Computed values

| Crystal | Space group | Case | experiment | Functional | Result |
|---|---|---|---|---|---|
| SnGeSe4 | P-3m1, No. 164 | aluminum incorporated on the tin sublattice, site fraction 1/4 | - | LDA | substitution energy E_sub -1.0 eV |
| ScInN2(110) | P4/mmm, No. 123 | d_slab = 4.5 Å | - | PBEsol | electron affinity (EA) 3.8 eV |
| SnPtS3Se | Ima2 | neutral Se-on-S antisite (next to 2 Pt and 1 Sn), 24-atom cell | - | r2SCAN | average nearest-neighbor outward relaxation at the defect site 0.020 Å; largest host-atom relaxation distance 0.044 Å |
| scheelite-type calcium selenate | - | nitrogen incorporated on the oxygen sublattice, site fraction 1/16 | - | PBEsol | net magnetic moment of the simulation cell (spin only) 1 Bohr magnetons; largest local spin magnetic moment μ_spin 0.520 Bohr magnetons |
| YScAs2 | P4/mmm | (110) surface, 8.4 Å film | - | PBEsol | nearest-neighbor distance averaged over all atoms 2.745 Å; film thickness (nucleus to nucleus) 5.854 Å; shortest interatomic contact 2.635 Å |
| TaSnSe4 | P-3m1, No. 164 | arsenic incorporated on the selenium sublattice (next to 3 Ta), 25% As doping | - | r2SCAN+rVV10 | D(E) averaged from about 0.4 eV below to about 0.4 eV above EF 0.237 states/eV per atom |
| CoMoS2Se2 | Cm, No. 8 | two-dimensional crystal, 1L | - | r2SCAN+rVV10 | calculated Eg 0.0 eV |
| zirconium diarsenide | Pnma, No. 62 | - | a = 6.802, b = 3.689, c = 9.031 Å (orthorhombic Pnma, Pnma setting, powder X-ray diffraction, on the paper's own axes) | PBE | a 6.852 Å; lattice constant b 3.719 Å; c-axis lattice parameter 9.127 Å |